Simulation summary

NaCl-type barium monoselenide, +2.4% biaxial strain in the (001) plane by PW91 => calculated smallest valence-to-conduction band gap at the same k-point 2.256 eV; vs measured: unstrained BaSe (NaCl type, Fm-3m): smallest direct gap = 3.66 eV (single crystal, 2 K, direct gap at X point)
InCu2 in #191 by DFT (r2SCAN) => atomic volume 14.9 A^3/atom
CdPbSe2 in P4/mmm by DFT (LDA) => ΔHf -0.44 eV atom⁻¹
cubic perovskite lead metastannate in #221, started as Pmmm by DFT (r2SCAN) (remark: doubtful: it includes the strain energy of another functional's geometry) => energy relative to the Pm-3m phase -0.05 meV per atom
LaGdO2Se in #156 by MACE-MPA-0 (machine-learned potential) => polycrystalline shear modulus in the Voigt-Reuss-Hill approximation 49.72 GPa, E_Hill 128.0 GPa, second-order elastic constant C11 152.1 GPa, second-order elastic constant C12 69.27 GPa, second-order elastic constant C13 69.40 GPa, second-order elastic constant C33 183.2 GPa
Mg2TiSiO6 in #146, +1.6% biaxial strain in the (10-10) plane, other dimensions held by mBJ (remark: doubtful) => harmonic average of the effective mass of holes over crystal directions 1.991 m_0
ordered Ta0.25Nb0.75N in #25, -3% uniaxial strain along [010] by HSE06@PBE => calculated band-gap energy 0.86 eV
TaZrCN in R3m by rVV10 => density of electronic states g(E) within roughly 0.2 eV on either side of the Fermi level 0.297 states/eV per atom, avg. Fermi velocity vF 7.648 10⁵ m/s
ordered Ga0.2Sc0.8N in #160 by DFT-PBE => ΔHf -1.36 eV atom⁻¹
Cs2AuCuO2 in #12 by PBE+U+D4 => lowest q = 0 optical phonon frequency ν_opt (minus sign if imaginary) 28.37 cm^-1
Sn3S2Se in #164 by DFT (r2SCAN) => second-order elastic constant C44 48.25 GPa, isotropic Poisson ratio (VRH) 0.262, longitudinal wave velocity of the polycrystalline aggregate 4.251 km s⁻¹, vt (polycrystal) 2.414 km s⁻¹, Debye temperature (elastic) 271.8 K
HfSiC2 in #186 by DFT-PBEsol => atomic volume 13.0 A^3/atom
CoNi2Cu2 in #166 by revPBE => atomic volume 11.5 A^3/atom
orthorhombic molybdenum digermanide by SevenNet-0 (machine-learned potential) => atomic volume 16.1 A^3/atom; vs measured: volume = 15.65 Å³/atom (diffraction)
elemental potassium in #229 by DFT-PBEsol => D_calc 0.916 g/cc, average distance from each atom to its closest neighbor 4.516 Å, cell parameter a 5.215 Å, ⟨dNN⟩ (K site, 8-fold coordination) 4.516 Å; vs measured: density = 860 kg/m³ (at STP), a = 5.225 Å (bcc, low temperature, samples possibly strained)
Cu in Fm-3m by DFT-PBE => atomic volume 11.8 A^3/atom; vs measured: volume = 11.81 Å³/atom (diffraction)